Computed values

O$_4$TiZr in Pmc2$_1$, $\mathrm{N_{O}}$ defect (next to 1 Ti and 2 Zr), 1 in 16 / HSEsol / theoretical maximum gap around the Fermi energy: 2.288 eV / theoretical energy separation between the highest filled and lowest empty states: 2.010 eV / M$_{tot}$ per cell: 1 μB / largest local magnetic moment (spin contribution): 0.595 μB; vs expt.: undoped O4TiZr (alloy, Pbcn): band gap = 3.65 eV (diffuse reflectance at room temperature)
Na4AgCl5 in C2/m, Se substituting for Cl (site 3 of 3), 1 in 15 / PBEsol / theoretical maximum gap around the Fermi energy: 2.286 eV / theoretical energy separation between the highest filled and lowest empty states: 0.072 eV
Ga5Al3N8 in Cm / PBE+D3 / theoretical maximum gap around the Fermi energy: 2.657 eV / theoretical energy separation between the highest filled and lowest empty states: 2.657 eV
Zn3P2S8 in P-4n2, Ga substituting for Zn (site 2 of 2), 1 in 6 / PBEsol / theoretical maximum gap around the Fermi energy: 1.430 eV / theoretical energy separation between the highest filled and lowest empty states: 0.000 eV; vs expt.: undoped Zn3P2S8 (P-4n2): band gap = 3.12 eV (optical)
GeSi$_7$ in Cm / GFN1-xTB (tight binding) / theoretical maximum gap around the Fermi energy: 0.333 eV / theoretical energy separation between the highest filled and lowest empty states: 0.333 eV
α-cristobalite SiO2 in P41212 / optB88-vdW / theoretical maximum gap around the Fermi energy: 5.442 eV / theoretical energy separation between the highest filled and lowest empty states: 5.442 eV; vs expt.: SiO2 (amorphous, fused silica): band gap = 9.0 eV (298 K)
Pb3SSeTe in P3m1, Bi substituting for Pb (next to 3 S and 3 Se), 1 in 12 / SCAN / theoretical maximum gap around the Fermi energy: 0.208 eV / theoretical energy separation between the highest filled and lowest empty states: 0.000 eV
rocksalt PbSe in Fm$\bar{3}$m / r2SCAN+rVV10 / theoretical maximum gap around the Fermi energy: 0.570 eV / theoretical energy separation between the highest filled and lowest empty states: 0.570 eV; vs expt.: band gap = 0.27 eV (approximate)
Bi$_2$S$_6$SbY in Cm, $\mathrm{Br_{S}}$ defect (site 4 of 6), 8.33% Br / LDA / theoretical maximum gap around the Fermi energy: 0.729 eV / theoretical energy separation between the highest filled and lowest empty states: 0.000 eV
NaSbO3 in Fd-3m / HSE06@PBE / theoretical maximum gap around the Fermi energy: 3.113 eV / theoretical energy separation between the highest filled and lowest empty states: 3.113 eV; vs expt.: NaSbO3 (ilmenite, R-3): band gap = 3.6 eV
Al$_2$GaN$_4$Sc in Pm, under +3% of biaxial strain in the (010) plane ({11-20} on the underlying hexagonal axes) / r2SCAN / theoretical maximum gap around the Fermi energy: 3.309 eV / theoretical energy separation between the highest filled and lowest empty states: 3.309 eV
HgMgSeTe in R3m / optB88-vdW / theoretical maximum gap around the Fermi energy: 0.240 eV / theoretical energy separation between the highest filled and lowest empty states: 0.240 eV
WO3 in P4/mmm, under -0.5% of biaxial strain in the (001) plane / PBE / theoretical maximum gap around the Fermi energy: 0.467 eV / theoretical energy separation between the highest filled and lowest empty states: 0.467 eV; vs expt.: unstrained WO3 (phase not stated): band gap = 2.6 eV (direct)
Li$_3$PS$_2$Se$_2$ in P$\bar{4}$2$_1$m, $\mathrm{V_{S}}^{0}$ defect, 32-atom cell / HSE06@PBE / theoretical maximum gap around the Fermi energy: 2.832 eV / theoretical energy separation between the highest filled and lowest empty states: 2.832 eV
Mg$_5$Se$_2$Te$_3$ in C2/m, $\mathrm{V_{Te}}^{0}$ defect (site 2 of 2), 40-atom cell / r2SCAN (remark: doubtful) / theoretical maximum gap around the Fermi energy: 0.959 eV
Cd3ZnS2Se2 in P1, neutral Cd vacancy (next to 2 S and 2 Se), 32-atom cell / HSE06 (remark: doubtful: the moment doesn't fit the electron count, so bands are partly filled on this k-mesh) / theoretical maximum gap around the Fermi energy: 1.416 eV / theoretical energy separation between the highest filled and lowest empty states: 0.000 eV / M$_{tot}$ per cell: 1.005 μB / largest local magnetic moment (spin contribution): 0.250 μB
MgN$_2$Si in P3m1, $\mathrm{Al_{Si}}$ defect, 1 in 9 / PBEsol (remark: doubtful: the moment doesn't fit the electron count, so bands are partly filled on this k-mesh) / theoretical maximum gap around the Fermi energy: 1.622 eV / theoretical energy separation between the highest filled and lowest empty states: 0.000 eV; vs expt.: undoped MgN2Si (Pna21): band gap = 5.6 eV (X-ray emission and absorption)
In3P2As in I-4m2, neutral As-on-In antisite (next to 4 P), 30-atom cell / HSE06@PBE / theoretical maximum gap around the Fermi energy: 0.770 eV / theoretical energy separation between the highest filled and lowest empty states: 0.770 eV
Li2HfMoO6 in R3, W substituting for Mo, 1 in 4 / HSE06@PBE / theoretical maximum gap around the Fermi energy: 4.391 eV / theoretical energy separation between the highest filled and lowest empty states: 4.391 eV
In2TeSe, sheet / PBE / theoretical maximum gap around the Fermi energy: 1.162 eV / theoretical energy separation between the highest filled and lowest empty states: 1.162 eV
AlN$_2$Sc in P3m1 / B3LYP / theoretical maximum gap around the Fermi energy: 5.011 eV / theoretical energy separation between the highest filled and lowest empty states: 5.011 eV
CuPt-ordered AsGa$_2$P, $\mathrm{V_{Ga}}^{0}$ defect (next to 3 As and 1 P), 28-atom cell / LDA / theoretical maximum gap around the Fermi energy: 0.436 eV / theoretical energy separation between the highest filled and lowest empty states: 0.000 eV; vs expt.: undoped AsGa2P (alloy, F-43m): band gap = 2.0 eV (300 K)
hexagonal La$_2$O$_3$ in P$\bar{3}$m1, $\mathrm{V_{O}}^{0}$ defect (4-fold site), 30-atom cell / HSE06@PBE / theoretical maximum gap around the Fermi energy: 4.119 eV / theoretical energy separation between the highest filled and lowest empty states: 1.158 eV; vs expt.: undoped La2O3 (P-3m1): band gap = 5.4 eV (single crystal, optical absorption edge)
AlAsInP in Pm / HSE06 / theoretical maximum gap around the Fermi energy: 1.803 eV / theoretical energy separation between the highest filled and lowest empty states: 1.803 eV